Compound & Space group & Case & Method & Calculated E$_{g}$ (direct) [eV] & measured \\
\hline
zinc-blende SnC & - & - & LDA & 0.848 & - \\
wurtzite CdSe & - & biaxial ε$_{∥}$ = -0.8%, (11$\bar{2}$0) plane & HSE06@PBE & 1.438 & unstrained CdSe (P63mc): band gap 1.74 eV (300 K) \\
Al2 Ga1 N3 & Immm & +2% (001) biaxial strain, out-of-plane dimension fixed & r2SCAN & 3.166 & Al2 Ga1 N3 (alloy, P63mc): band gap 4.87 eV (film, optical transmittance and reflectance) \\
SnGeO4 & - & sheet & HSE06+D3(BJ) & 4.613 & - \\
Hf1 O4 Zr1 & P$\bar{4}$m2 & biaxial ε$_{∥}$ = +3.6%, (001) plane & HSE06@PBE & 5.641 & - \\
Ge2 Se1 Te1 & - & ultrathin sheet, in-plane ε$_{xx}$ = ε$_{yy}$ = +0.5% & rev-vdW-DF2 & 0.721 & - \\
Ag1 Cl2 Na1 & P$\bar{3}$m1 & -2.25% (0001) biaxial strain, out-of-plane dimension fixed & GLLB-SC & 3.519 & - \\
wurtzite CdS & P6$_{3}$mc & - & PBE+D3(BJ) & 1.225 & band gap 2.45 eV (298 K) \\
In1 N2 Sc1 & R$\bar{3}$m & biaxial ε$_{∥}$ = +3%, (10$\bar{1}$0) plane & GW (G0W0@PBE) & 2.765 & - \\
Mg1 O5 Si1 Sn1 & Amm2 & +2.4% axial strain along [001] at fixed cross-section & r2SCAN+SOC & 3.085 & - \\
half-Heusler TiCoSb & F-43m & at 4 GPa & B3LYP & 2.978 & - \\
Na2 O1 & Pn$\bar{3}$m & - & LDA & 0.663 & - \\
Se & P3$_{1}$21 & - & HSE06@PBE & 1.080 & smallest direct gap 1.95 eV (at an unstated temperature) \\
Al1 B1 N2 & Cmm2 & - & LDA & 2.443 & - \\
Mg1 Se2 Zn1 & P3m1 & - & PBE0@PBE & 3.218 & - \\
Hf1 Pt1 S4 & P2/m & +1.6% axial strain along [001] at fixed cross-section & HSE06@PBE & 1.827 & - \\